DFT results

- MgBeSn2P4 (space group I-4), In substituting for Mg, 1 in 4: DFT-r2SCAN lattice constant a 5.651 Å, lattice constant c 11.27 Å, mean distance from the doped site to its 4 nearest neighbours 2.547 Å, change in volume per atom 0.835 %
- cinnabar-type CdTe (space group P3121), Rh substituting for Cd, 1 in 12: DFT-r2SCAN lattice constant a 4.429 Å, lattice constant c 10.46 Å, mean distance from the doped site to its 4 nearest neighbours 2.763 Å, change in volume per atom -5.494 %
- Y$_{4}$RuCu$_{2}$Zn (space group R$\bar{3}$m): DFT-r2SCAN lattice constant a 4.914 Å, lattice constant c 24.01 Å, density 6.441 g/cm³, mean distance to the nearest neighbour 2.946 Å, shortest distance between two atoms 2.892 Å
- ScPdGa (space group P$\bar{6}$m2): DFT-r2SCAN lattice constant a 4.367 Å, lattice constant c 3.154 Å, density 7.049 g/cm³, mean distance to the nearest neighbour 2.672 Å, shortest distance between two atoms 2.521 Å
- TbB$_{6}$ (space group Pm$\bar{3}$m), La$_{Tb}$, 1/4 substitution: DFT-PBEsol lattice constant a 4.099 Å, mean distance from the doped site to its 24 nearest neighbours 3.013 Å, change in volume per atom 0.812 %
- Ga$_{4}$Al$_{4}$PAs$_{7}$ (space group R3): DFT-r2SCAN lattice constant a 9.800 Å, lattice constant c 12.01 Å
- Cu2InAlSSe3 (space group P1): DFT-r2SCAN lattice constant a 5.623 Å, lattice constant b 5.625 Å, lattice constant c 6.854 Å
- Ba2BiTaO6 (space group R-3), Se substituting for Bi, 1 in 4: DFT-PBEsol lattice constant a 6.116 Å, lattice constant c 14.45 Å, mean distance from the doped site to its 6 nearest neighbours 2.255 Å, change in volume per atom 0.509 %
- Ag$_{2}$CdSnTe$_{4}$ (space group I$\bar{4}$2m), I$_{Te}$, 1/16 substitution: DFT-r2SCAN lattice constant a 6.543 Å, lattice constant c 12.90 Å, mean distance from the doped site to its 4 nearest neighbours 3.066 Å, change in volume per atom 1.474 %
- Heusler ZrAu$_{2}$In (space group Fm$\bar{3}$m), Zn$_{Au}$, 1/16 substitution: DFT-r2SCAN lattice constant a 6.764 Å, mean distance from the doped site to its 8 nearest neighbours 2.943 Å, change in volume per atom -0.250 %
- BaPtTe (space group P6$_{3}$/mmc): DFT-r2SCAN lattice constant a 4.667 Å, lattice constant c 9.288 Å, density 8.719 g/cm³, mean distance to the nearest neighbour 2.982 Å, shortest distance between two atoms 2.695 Å
- CsAgCl$_{3}$ (space group I4/mmm): DFT-r2SCAN lattice constant a 7.250 Å, lattice constant c 10.55 Å; vs lab value: a = 7.222, c = 10.824 Å (diffraction)
- ScZnIn (space group P6$_{3}$mc): DFT-r2SCAN lattice constant a 4.492 Å, lattice constant c 6.896 Å, density 6.207 g/cm³, mean distance to the nearest neighbour 2.742 Å, shortest distance between two atoms 2.664 Å
- GeSi7 (space group I-42m), Al substituting for Si (site 2 of 3), 1 in 28: DFT-r2SCAN lattice constant a 5.467 Å, lattice constant c 11.01 Å, mean distance from the doped site to its 4 nearest neighbours 2.435 Å, change in volume per atom 0.859 %
- Ca$_{2}$AuZn$_{4}$Si$_{3}$ (space group P$\bar{4}$m2): DFT-r2SCAN lattice constant a 4.102 Å, lattice constant c 10.75 Å
- Hf$_{3}$Ti$_{2}$Ge$_{3}$ (space group P6$_{3}$/mcm), Bi$_{Ge}$, 1/12 substitution: DFT-r2SCAN lattice constant a 7.853 Å, lattice constant c 5.361 Å, mean distance from the doped site to its 11 nearest neighbours 2.930 Å, change in volume per atom 1.885 %
- Sr$_{2}$AlNbO$_{6}$ (space group Fm$\bar{3}$m), Mn$_{Nb}$, 1/4 substitution: DFT-r2SCAN lattice constant a 7.747 Å, mean distance from the doped site to its 6 nearest neighbours 1.919 Å, change in volume per atom -1.625 %
- Ti$_{2}$Si$_{3}$ (space group Fmmm), Sc$_{Ti}$ (11-fold site), 1/12 substitution: DFT-r2SCAN lattice constant a 6.904 Å, lattice constant b 7.120 Å, lattice constant c 12.05 Å, mean distance from the doped site to its 11 nearest neighbours 2.836 Å, change in volume per atom 1.223 %
- Pd$_{5}$AuAl$_{6}$ (space group P2/m), Ag$_{Pd}$ (site 2 of 3), 1/20 substitution: DFT-r2SCAN lattice constant a 4.350 Å, lattice constant b 6.141 Å, lattice constant c 6.873 Å, mean distance from the doped site to its 8 nearest neighbours 2.703 Å, change in volume per atom 0.468 %
- AuTlS2 (space group P4/mbm), Ga substituting for Tl, 1 in 8: DFT-r2SCAN lattice constant a 7.549 Å, lattice constant c 3.495 Å, mean distance from the doped site to its 14 nearest neighbours 3.455 Å, change in volume per atom -1.196 %
- D022 NbPd$_{3}$ (space group I4/mmm), Zr$_{Pd}$ (site 1 of 2), 1/27 substitution: DFT-r2SCAN lattice constant a 3.924 Å, lattice constant c 8.040 Å, mean distance from the doped site to its 12 nearest neighbours 2.840 Å, change in volume per atom 1.357 %
- fergusonite LuTaO$_{4}$ (space group C2/c), Re$_{Lu}$, 25% Re doping: DFT-HSE06 lattice constant a 6.890 Å, lattice constant b 10.94 Å, lattice constant c 4.959 Å, mean distance from the doped site to its 8 nearest neighbours 2.350 Å, change in volume per atom -0.952 %
- AgCu$_{15}$Al$_{4}$ (space group P4/mmm), Cd$_{Al}$ (site 1 of 2), 12.5% Cd doping: DFT-r2SCAN lattice constant a 3.698 Å, lattice constant c 18.14 Å, mean distance from the doped site to its 12 nearest neighbours 2.641 Å, change in volume per atom 1.193 %
- Ti4VN4 (space group I4/m), Mn substituting for V, 1 in 4: DFT-PBEsol lattice constant a 6.522 Å, lattice constant c 4.207 Å, mean distance from the doped site to its 4 nearest neighbours 2.019 Å, change in volume per atom -0.432 %